{"formula": "Zn₅Al₁₈O₃₂", "sg": "#35", "xc": "DFT-HSE06", "calculated electronic band gap [eV]": 5.7}
{"formula": "Na3CoPt2Sn3", "sg": "P-62m", "xc": "r2SCAN+rVV10", "ΔHf [eV/atom]": -0.2}
{"formula": "ScHfPd₂", "sg": "#225", "xc": "DFT-r2SCAN", "bulk modulus B [GPa]": 141}
{"formula": "Mg23SnN16", "sg": "P1", "case": "(001) surface", "xc": "DFT-r2SCAN", "E_surf [J/m^2]": 1.2}
{"formula": "Ba₂SrLa₂Cu₂Ti₃O₁₅", "sg": "#28", "xc": "r2SCAN+U", "maximum local magnetic moment [μ_B]": 0.63, "magnetic polarization J [T]": 0.00, "abs((N_↑ − N_↓)/(N_↑ + N_↓)) at EF [%]": 0.00, "energy gain of the FM state over the most stable alternative spin configuration [meV per magnetic atom]": -35}
{"formula": "TiRh3Ir8", "sg": "P-3m1", "xc": "DFT-r2SCAN", "V/N [Å^3/atom]": 14}
{"formula": "GdAg₈Hg₁₅ZnB₇Se₃₂", "sg": "#81", "xc": "r2SCAN+rVV10", "mass per unit volume [g cm⁻³]": 7.23, "ΔE vs. competing phases [meV per atom]": 70, "energy of cohesion [eV/atom]": 2.94}
{"formula": "PtMo2O8", "sg": "C2/c", "case": "N on O's site", "xc": "the study of a defect (r2SCAN, against HSE06's band edges)", "defect formation energy at mid-gap under the most favorable growth conditions [eV]": 3.83}
{"formula": "Ni₇Pt₂B₈", "sg": "#12", "xc": "DFT-r2SCAN", "magnetization M [Bohr magnetons per atom]": 0.0}
{"formula": "triplite-type Cd₂(PO₄)F", "xc": "DFT-HSE06", "magnetization M [Bohr magnetons per atom]": 0.0}
{"formula": "wurtzite MnO", "xc": "DFT-r2SCAN", "G [GPa]": 23, "tensile modulus [GPa]": 66, "measured": "MnO (cubic, Fm-3m): Young's modulus 173 GPa (polycrystal, 293 K); MnO (rock salt, Fm-3m): shear modulus 68.9 GPa (single crystal, 303 K, Hill average from single-crystal constants, resonance)"}
{"formula": "monazite-type YPO₄", "xc": "DFT-HSE06", "calculated electronic band gap [eV]": 7.7, "measured": "YPO4 (I41/amd): optical gap 8.55 eV (powder, 7 K, exciton peak in VUV luminescence excitation spectrum)"}
{"formula": "LiTh2I3", "sg": "I4/mmm", "xc": "r2SCAN+rVV10", "remark": "the magnetic order is undecided", "maximum local magnetic moment [μ_B]": 0.11, "magnetic polarization J [T]": 0.03, "abs((N_↑ − N_↓)/(N_↑ + N_↓)) at EF [%]": 0.00, "energy gain of the FM state over the most stable alternative spin configuration [meV per magnetic atom]": 1}
{"formula": "AgCuZnSiS₄", "sg": "#82", "xc": "DFT-HSE06", "ΔHf [eV/atom]": -0.6}
{"formula": "Ta₅S₂", "sg": "#139", "xc": "r2SCAN+rVV10", "ΔHf [eV/atom]": -0.6}
{"formula": "Gd12Mg3Al10Si6O48", "sg": "R-3", "xc": "DFT-r2SCAN", "V/N [Å^3/atom]": 11}